Calculated properties

compound & symmetry & case & theory & computed VBM–CBM gap [eV] & measured \\
\hline
CdSeMoO6 & - & 2D sheet, +0.5% biaxial strain in its plane & revTPSS & 3.50 & - \\
SnHfTe4 & I-4, no. 82 & +2.4% biaxial strain in the (001) plane, other dimensions held & PBE0@PBE & 1.62 & - \\
ordered Hf0.5Ti0.5N & P4/mmm, no. 123 & +3.6% shear strain between [100] and [001] & LDA & 0.00 & - \\
ZnCd4Se4Te & R3m, no. 160 & +1% uniaxial strain along [0001] & HSEsol & 0.56 & - \\
rutile GeO2 & - & +2% biaxial strain in the (100) plane & r2SCAN & 2.08 & unstrained GeO2 (rutile, P42/mnm): band gap = 4.68 eV (10 K, optical absorption) \\
C & Fd-3m, no. 227 & - & GW (G₀W₀@PBE) & 5.44 & band gap = 5.48 eV (diamond, CVD) \\
RuIr2CoSi4 & Pm, no. 6 & at 6 GPa & PBEsol & 0.00 & - \\
SiSSe & P3m1, no. 156 & on the lattice of GeSSe & rSCAN & 0.86 & - \\
β-NaFeO2-type MgSiN2 & - & - & HSE06@PBE & 5.70 & band gap = 5.6 eV (X-ray emission and absorption) \\
HfZrO4 & Pc & +0.5% biaxial strain in the (001) plane & HSE06@PBE & 5.91 & - \\
HfZrNbN3 & P-3m1 & - & AM05 & 0.00 & - \\
YScTa2O8 & Cm & - & HSE06 & 5.27 & - \\
In2PI & R3m, no. 160 & - & PBE0@PBE & 2.01 & - \\
ordered PtS1.5Se0.5 & P3m1, no. 156 & - & LDA & 0.00 & - \\
Zn3SSe2 & P4/nmm, no. 129 & - & HSE06 & 2.79 & - \\
CsCl-type SiRu & - & +1.6% biaxial strain in the (001) plane & AM05+SOC & 0.00 & unstrained SiRu (P213): band gap = 0.26 eV (electrical transport) \\